formula; symmetry; method; bulk modulus B0 [GPa]; expt.
Ti3Ni4As4; P-43m, no. 215; DFT (r2SCAN); 143; -
GaF3; R-3c; DFT (r2SCAN); 43; bulk modulus 28 GPa (powder, angle-dispersive X-ray diffraction up to 10 GPa)
Mn5Ge; Cmmm, no. 65; DFT (r2SCAN); 73; -
K2Ag2HfTe4; C222, no. 21; r2SCAN+rVV10; 23; -
Ni3CdGe2; P6/mmm, no. 191; DFT (r2SCAN); 142; -
CaBePH; P3m1, no. 156; DFT (r2SCAN); 74; -
Y3Co3Ga8; Immm, no. 71; DFT (r2SCAN); 98; -
Mg3PtAg2; P-3m1, no. 164; DFT (r2SCAN); 88; -
NaLiFe2Si4O12; C2; r2SCAN+U; 118; -
AgHg2InSe4; Cm, no. 8; r2SCAN+rVV10; 45; -
Ti3Sb; I4/mcm, no. 140; DFT (r2SCAN); 113; -
CaPt4Ge2; P42/mnm, no. 136; DFT (r2SCAN); 167; -